Formula, Symmetry, lab value, Theory, Remark, Result
NdBiO4, C2/c, -, HSE06 hybrid DFT, 4f levels left out, calculated minimum direct band gap 2.38 eV
hexagonal antiperovskite Ba3SbN, -, -, r2SCAN+rVV10, -, calculated minimum direct band gap 1.05 eV
Tl2HfBr6, Fm-3m, -, HSE06 hybrid DFT, -, calculated minimum direct band gap 4.07 eV
CsAsO2, Cc, -, HSE06 hybrid DFT, -, calculated minimum direct band gap 4.26 eV
BaNbO2N, Pmc21, -, HSE06 hybrid DFT, -, calculated minimum direct band gap 2.59 eV
Be(OH)2, P212121, -, HSE06 hybrid DFT, -, calculated minimum direct band gap 7.28 eV
Zn2AlSbSe2, Imm2, -, HSE06 hybrid DFT, -, calculated minimum direct band gap 1.72 eV; density 4.80 g/cm^3; decomposition energy (negative if stable) 23 meV atom⁻¹
In2AlAsTe3, Pm, -, HSE06 hybrid DFT, -, calculated minimum direct band gap 0.48 eV; density 5.23 g/cm^3; decomposition energy (negative if stable) 34 meV atom⁻¹
YScBr6, R3, -, HSE06 hybrid DFT, -, calculated minimum direct band gap 4.69 eV
Y2CI2, P-3m1, -, HSE06 hybrid DFT, -, calculated minimum direct band gap 1.60 eV
CuGe2P3, Imm2, "CuGe2P3 (E1, F-43m): optical gap = 0.9 eV (powder, 300 K, diffuse reflection); CuGe2P3 (phase not stated): density = 4.318 g/cm³", HSE06+D3, -, calculated minimum direct band gap 0.53 eV; density 4.51 g/cm^3; decomposition energy (negative if stable) 8 meV atom⁻¹
BaSn2Te2S, Pm, -, HSE06 hybrid DFT, -, calculated minimum direct band gap 0.76 eV; calculated E_gap with SO coupling 0.63 eV
LiCaBiSe3, Cm, -, HSE06 hybrid DFT, -, calculated minimum direct band gap 1.50 eV
NbOF3, Cmcm, -, r2SCAN+rVV10, -, calculated minimum direct band gap 3.05 eV
monoclinic CuF2, P21/c, -, HSE06 hybrid DFT, -, calculated minimum direct band gap 4.86 eV
beta-BiI, C2/m, band gap = 0.09 eV (ARPES), HSE06 hybrid DFT, -, calculated minimum direct band gap 1.24 eV